NdIrP (I41md): theory against experiment

Lattice constant a
- experiment: 4.065 Å (X-ray diffraction)
- calculated, GGA-PBEsol: 4.01 Å

Lattice constant c
- experiment: 14.221 Å (X-ray diffraction)
- calculated, GGA-PBEsol: 14.16 Å